Computed values

* WMo$_2$S$_4$Se$_2$ in Cm, +1.5% uniaxial strain along [010]: PBE+D3(BJ) (remark: doubtful) electron effective mass m* 0.63 m0
* WSTe in P$\bar{6}$m2, +1.2% uniaxial strain along [11-20]: PBE+D3(BJ) c lattice constant 12.92 Å, volumetric mass density 9.232 g/cc, mean nearest-neighbor separation 2.566 Å, distance from sulfur to the closest atom in its first coordination shell 2.439 Å, maximum first-shell S–neighbour separation r$_{max}$ 2.450 Å, mean ε$_{trans}$ -0.208 %
* rhombohedral GeTe: DFT (LDA) VRH shear modulus G 35.57 GPa, E$_{VRH}$ 85.41 GPa, C11 112.0 GPa, C12 20.02 GPa, C13 28.24 GPa [observed: shear modulus = 20 GPa (resonant ultrasound spectroscopy at room temperature), Young's modulus = 50.9 GPa (resonant ultrasound spectroscopy at room temperature)]
* Pt8Ge3Si5 in Pm: PET-MAD-S 1.6 (machine-learned potential) formation energy per atom -0.60 eV atom⁻¹
* SnSiC2 in P-4m2: PBE+D3 mean atomic volume 13.0 Å³ per atom
* Ag$_6$InSn in Pmm2, +0.5% biaxial strain in the (100) plane: DFT-PBE mean atomic volume 19.9 Å³ per atom
* InGaAlAs$_3$ in P3m1, +0.75% uniaxial strain along [11-20]: SevenNet-0 (machine-learned potential) softest optical mode frequency at q = 0 (negative if unstable) 42.73 cm⁻¹
* In$_2$AlAs$_3$ in P3m1: revPBE+D3(BJ) incompressibility 62 GPa
* CaPbHfTiO$_6$ in P$\bar{4}$2c: SCAN (remark: doubtful) orientationally averaged effective hole mass (harmonic average) 1.420 m0
* CoNi2Si6 in Immm, -1.5% biaxial strain in the (001) plane: DFT-PBEsol electronic density of states near the Fermi level (within about 0.2 eV) 0.139 states/eV per atom, energy relative to the unstrained structure 6.219 meV atom⁻¹, mean biaxial stress (tension positive) -5.423 GPa
* YTaO$_4$ in I$\bar{4}$m2: DFT-r2SCAN mean atomic volume 14.7 Å³ per atom [observed: YTaO4 (P2/c): volume = 12.21 Å³/atom (diffraction)]
* NbWCo$_6$ in P$\bar{6}$m2, no spin: DFT-PBEsol (remark: doubtful: it includes the strain energy of another functional's geometry) energy relative to the ferromagnetically initialized state -2.35 meV per Co atom
* Ru$_3$Co$_2$NiCu$_2$ in C222: revPBE magnetic moment per atom 0.37 Bohr magnetons per atom
* WMoTe4 in P21/m, -2.4% uniaxial strain along [010]: RPBE electronic density of states near the Fermi level (within about 0.4 eV) 0.306 states/eV per atom
* ZrCl3 in P63/mcm, +0.8% biaxial strain in the (0001) plane: DFT (LDA) energy relative to the unstrained structure 0.356 meV atom⁻¹, mean biaxial stress (tension positive) 0.306 GPa
* ordered Sc$_{0.8}$In$_{0.2}$N in Immm, -0.75% biaxial strain in the (100) plane: DFT-PBEsol orientationally averaged effective hole mass (harmonic average) 0.444 m0, energy relative to the unstrained structure 2.012 meV atom⁻¹, mean biaxial stress (tension positive) -3.530 GPa
* Cd3HgSTe3 in Pm: DFT-PBEsol VRH shear modulus G 13.74 GPa, E$_{VRH}$ 37.40 GPa, VRH Poisson's ratio 0.361, longitudinal sound velocity v$_l$ (polycrystalline) 3.175 km/s, transverse elastic wave velocity in the polycrystal 1.482 km/s, Θ$_D$ (elastic) 157.1 K
* 1T-Li$_2$MnO$_2$: PBE+U magnetic moment per atom 1.00 Bohr magnetons per atom
* greenockite (CdS): mBJ orientationally averaged effective hole mass (harmonic average) 0.586 m0 [observed: hole mass = 0.8 m_e (300 K)]
* VTaGe$_4$ in Pmc2$_1$: DFT (LDA) mean atomic volume 15.6 Å³ per atom
* SrSc$_2$TiO$_6$ in R32: MACE-MPA-0 (machine-learned potential) (remark: without LO-TO splitting) ω$_{max}$(Γ) 729 cm⁻¹
* TaMoTe$_4$ in P$\bar{6}$m2: r2SCAN+rVV10 electronic density of states near the Fermi level (within about 0.2 eV) 0.494 states/eV per atom
* HfZr2TiO8 in P-42m, -0.75% biaxial strain in the (001) plane: DFT-PBE mean atomic volume 10.9 Å³ per atom
* RuFe$_3$Pb$_4$ in R3, on the lattice of RuFe3Sn4: TPSS magnetic moment per atom 0.63 Bohr magnetons per atom
* CoNi$_7$Si$_4$ in P$\bar{3}$m1, at 20 GPa: DFT-PBE mean atomic volume 10.1 Å³ per atom
* ordered Cd$_{0.5}$Mg$_{0.5}$F$_2$ in Cmmm: DFT-PBEsol Θ$_D$ (elastic) 372.9 K
* ordered GaTe$_{0.25}$Se$_{0.75}$ in P3m1, +2.4% biaxial strain in the (0001) plane: PET-OMat-S+D3(BJ) (machine-learned potential) energy relative to the unstrained structure 8.749 meV atom⁻¹, mean biaxial stress (tension positive) 2.199 GPa
* PdAu$_2$In$_3$ in Cmmm, -2% biaxial strain in the (100) plane: DFT-r2SCAN mean biaxial stress (tension positive) -2.379 GPa
* ordered KTa$_{0.5}$Nb$_{0.5}$O$_3$ in P4mm, -1.6% biaxial strain in the (001) plane: DFT-PBE unit cell dimension a 3.947 Å, c lattice constant 8.461 Å, volumetric mass density 5.644 g/cc, mean nearest-neighbor separation 2.093 Å, distance from oxygen to the closest atom in its first coordination shell 1.848 Å, maximum first-shell O–neighbour separation r$_{max}$ 1.986 Å
* W2GeSi3 in Imma: DFT-PBEsol calculated band gap E$_g$ 0.00 eV
* Mn$_2$CuAuIn$_8$ in P422: DFT-PBE electronic density of states near the Fermi level (within about 0.4 eV) 0.540 states/eV per atom, spin polarisation near the Fermi level 1.78 %, maximum atom-resolved spin moment 3.372 μ_B
* AlB$_7$N$_8$ in Pmm2, at 3 GPa: DFT (LDA) electron effective mass m* 0.49 m0